DFT-HSE06 gives ZnPd₂Si₂ (space group C2/m) a theoretical band gap of 0.00 eV.
DFT-r2SCAN predicts that the (001) surface of SnF3 (space group Fm-3m) (8.7 Å film) has an ionization potential of 8.26 eV.
mBEEF gives a (001)-oriented surface of AgRb₂PS₄ (space group P1̄) (10.1-Å-thick slab) (remark: doubtful: it includes the strain energy of another functional's geometry) a surface energy of 0.18 J/m2.
r2SCAN+rVV10 gives a Hᵢ⁰ center in MnCs₂F₂Cl₄ (space group I4/mmm) (vs. pure elements, 36 atoms/cell) (remark: doubtful: it includes the strain energy of another functional's geometry) a formation energy of 2.06 eV.
HSE06@PBE predicts that a Se_{Te} center (6-fold site) in a sheet of As₄S₃Te₃ (substituted fraction x = 1/6) (remark: doubtful) has an ionization potential of 6.09 eV.
r2SCAN+D3(BJ) gives an In_{Mg} center (next to 3 Se and 1 Te) in Cd₄Mg₂Se₃Te₃ (space group Cm) (substituted fraction x = 1/6) (remark: doubtful: it includes the strain energy of another functional's geometry) a substitution energy of 2.17 eV.
DFT-HSE06 predicts that a (100)-oriented film of Y₂Ge₃N₄O₃ (slab thickness of about 8 Å, surface indexed in the ordered cell) has an electron affinity of 3.37 eV.
DFT-HSE06 gives a (001)-oriented surface of Sn₄CuAu₂ (space group C2/m) (5.9-Å-thick slab) a theoretical band gap of 0.00 eV.
DFT-HSE06 gives a (110)-oriented surface of ZnPt₂Fe (space group P4/mmm) (5.9-Å-thick slab) a theoretical band gap of 0.00 eV.
DFT-r2SCAN predicts that a (001)-oriented surface of Ni₃Co₂ (space group I4/mmm) (17.5-Å-thick slab) has a density of states within about 0.2 eV of the Fermi level of 0.861 states/eV per atom, a spin polarisation near the Fermi level of -64.92 % and a largest spin moment on one atom of 2.004 μB.
As measured, Pb2Lu (I4/mmm) has a volume of 30.03 Å³/atom (diffraction). r2SCAN+SOC gives Pb₂Lu (space group I4/mmm) a volume of 27.8 Å³/atom.
DFT-PBEsol gives a W_{Zr} center in m-ZrO₂ (substituted fraction x = 1/8) a net spin moment of the cell of 2 μB.
DFT-PBEsol gives B5P2AsBiSb (space group P1) a longitudinal speed of sound in a polycrystal of 6.871 km/s, a transverse speed of sound in a polycrystal of 4.366 km/s and an elastic Debye temperature of 586.1 K.
DFT-r2SCAN gives the (101) surface of ZrAu (space group P4/mmm) (9.8 Å film) a surface energy of 1.51 J/m2.
DFT (LDA) gives S substituting for O in Ba2NiOsO6 (space group Fm-3m) (1 in 24) a density of states within about 0.4 eV of the Fermi level of 0.697 states/eV per atom, a spin polarisation near the Fermi level of 0.38 %, a net spin moment of the cell of 11.72 μB and a largest spin moment on one atom of 1.436 μB.
vdW-DF gives Y₈C₄Bi (space group C2/m) a density of states within about 0.4 eV of the Fermi level of 0.735 states/eV per atom.
r2SCAN+rVV10 gives a Ru_{Ga} center (site 2 of 2) in Ga₄CaO₇ (space group C2/c) (substituted fraction x = 1/16) (remark: doubtful: differences from other cells or methods may come from unequal k-meshes, smearings or other settings) a largest spin moment on one atom of 0.600 μB.
DFT-HSE06 gives Zn₃SrBa₂O₆ (space group C2) a shear modulus (Hill average) of 36.59 GPa, a Young's modulus (Hill average) of 97.06 GPa, an energy of mixing from BaZnO2 and SrZnO2 in the P3121 structure of 2.399 meV/atom, a Poisson's ratio (Hill average) of 0.326, a longitudinal speed of sound in a polycrystal of 5.048 km/s and a transverse speed of sound in a polycrystal of 2.564 km/s.
HISS predicts that D019 Co₃Mo has a density of states within about 0.4 eV of the Fermi level of 0.537 states/eV per atom, a spin polarisation near the Fermi level of 21.11 % and a largest spin moment on one atom of 1.649 μB.
PET-OMat-S (machine-learned potential) gives Zr3IrGa5 (space group P-62m) a lowest optical phonon at the zone centre (negative if imaginary) of 103.9 cm⁻¹.
DFT-HSE06 gives the (100) surface of Zr3Al2 (space group P42/mnm) (7.6 Å film) a work function of 3.64 eV.
DFT-PBEsol gives a Hf_{Sc} center (next to 10 Cu and 8 Ni) in Cu₅Ni₅Sc₂ (space group Pmmm) (substituted fraction x = 1/4) a density of states within about 0.4 eV of the Fermi level of 0.730 states/eV per atom.
GAM predicts that a Tl_{Lu}⁰ center (8-fold site) in Tl₃Lu₅ (space group P6₃/mcm) (32-site supercell) has a density of states within about 0.4 eV of the Fermi level of 0.993 states/eV per atom.
B3LYP predicts that a Se_{B} center in low-pressure Mg₃BN₃ (doped with 12.5% selenium) (remark: doubtful) has a theoretical widest gap near the Fermi level of 1.819 eV.
GAM predicts that a B_{C} center in BeCN₂ (space group I4̄m2) (substituted fraction x = 1/9) has a substitution energy of 1.48 eV.
DFT-r2SCAN gives Ge2Si7C (space group R3m) a lattice constant a of 3.744 Å, a lattice constant c of 46.00 Å, a density of 3.157 g/cm³, a mean distance to the nearest neighbour of 2.229 Å and a shortest distance between two atoms of 1.902 Å.
In the lab, PbO2 (Pbcn) shows a formation enthalpy of -63.2 kcal/mol (α, 298 K). DFT-PBEsol gives α-PbO2 (space group Pbcn) a formation energy of -0.92 eV/atom.
vdW-DF gives Ge substituting for O (1-fold site) in alpha-V2O5 (space group Pmmn) (1 in 20) a net spin moment of the cell of 4 μB and a largest spin moment on one atom of 0.869 μB.
DFT-r2SCAN predicts that a (112̄0)-oriented surface of CuPdBaSi (space group R3m) (4.2-Å-thick slab) has a surface energy of 0.90 J/m2.
DFT (LDA) predicts that a (112̄0)-oriented surface of In₂S₃ (space group R3̄c) (9.9-Å-thick slab) (remark: doubtful: it includes the strain energy of another functional's geometry) has a surface energy of 0.67 J/m2.
DFT-HSE06 predicts that a (001)-oriented film of AlY (approximately 11 Å thick) has a density of states within about 0.2 eV of the Fermi level of 0.620 states/eV per atom.
DFT-r2SCAN gives a (101̄1)-oriented surface of Pd₃Co₂ (space group R3̄m) (9.2-Å-thick slab) a theoretical band gap of 0.00 eV.